thallium tetrachloroaurate (C2/m, monoclinic) by r2SCAN+rVV10 -> static k value 7.8
K2BiCuCl6 (R3, rhombohedral) by r2SCAN+rVV10 -> static k value 7.2
Li3Sr2Cl7 (C2/m, monoclinic) by PBEsol -> static k value 17.8
NaMoO3F (Pnma, orthorhombic) by HSE06 -> static k value 12.5
palladium phosphide sulfide (Pbcn, orthorhombic) by r2SCAN -> static k value 12.6
calcite calcium carbonate by HSE06 -> static k value 7.8; vs lab value: static permittivity 8.84 (powder, coaxial line at 900 MHz)
Li3AsSe4 (I-42m, tetragonal) by r2SCAN -> static k value 7.6
RbTaOCl4 (C2, monoclinic) by r2SCAN+rVV10 -> static k value 7.4